compound & symmetry & case & functional & remark & result \\
\hline
Mg3Pd6Ga2Bi & I4/mmm & - & r²SCAN & - & formation energy -0.61 eV/atom \\
CsMnN2 & Cmce & double counting: following, kelvin: 600 & r²SCAN+DMFT at 600 K, paramagnetic & - & paramagnet's gap by DMFT 0.0 eV; mass enhancement by DMFT 1.20 \\
Al$_{3}$Hf$_{9}$Li$_{3}$Ni$_{3}$Pd$_{5}$PtSn$_{6}$ & Cm, no. 8 & - & r²SCAN & - & energy above competing phases 32 meV/atom \\
PmAl3 & P63/mmc & - & r²SCAN & 4f moments left out & magnetic moment 0.00 μB/atom \\
BaGa$_{3}$LiN$_{4}$ & P4$_{2}$/m, no. 84 & - & an estimate of Ce³⁺'s light (r²SCAN+U ΔSCF and a learned potential's force constants, scaled to measurement) & - & estimated energy of Ce³⁺'s 5d-4f emission 2.10 eV \\
(2 1 1)-oriented Mo$_{3}$Zn surface & Pm$\bar{3}$n, no. 223 & - & r²SCAN & - & surface energy 2.77 J/m2 \\
scheelite O$_{4}$SrW & - & - & a hybrid's calculation of manganese's light (HSE06 ΔSCF on r²SCAN+U's structure, scaled to measurement) & - & energy of Mn²⁺'s emission 2.35 eV \\
CdKO$_{4}$V & Cmcm, no. 63 & - & r²SCAN & - & formation energy -2.19 eV/atom \\
Ba3Cu2ScInO5Te2 & C2/m & - & an optimally tuned hybrid (PBE-based, with a spin-orbit correction) & - & calculated excess of the least direct gap over the band gap, by the optimally tuned hybrid 0.00 eV \\
Ca$_{2}$F$_{6}$Sr & P$\bar{6}$, no. 174 & - & r²SCAN+rVV10 & - & bulk modulus 97 GPa \\
(10$\bar{1}$1)-oriented PbSb2O6-type O$_{6}$Sb$_{2}$Sr surface & - & - & r²SCAN+rVV10 & - & surface energy 1.13 J/m2 \\
(1 1 0)-oriented As$_{6}$Hf$_{4}$Ru$_{7}$ surface & Im$\bar{3}$m, no. 229 & - & r²SCAN & - & surface energy 1.75 J/m2 \\
BMg$_{3}$Sb$_{3}$ & P6$_{3}$/m, no. 176 & - & r²SCAN+rVV10 & - & volume 33.5 Å³/atom \\
Mg$_{2}$MnN$_{2}$ & Ibca, no. 73 & - & r²SCAN+rVV10 & - & density 3.67 g/cm³; energy above competing phases 62 meV/atom; cohesive energy 4.14 eV/atom \\
(0 1 1)-oriented O$_{7}$P$_{2}$V surface & P$\bar{1}$, no. 2 & - & r²SCAN & - & surface energy 0.84 J/m2 \\
Cs$_{3}$Te$_{4}$V & Pnma, no. 62 & - & GGA-PBEsol & - & formation energy -0.77 eV/atom \\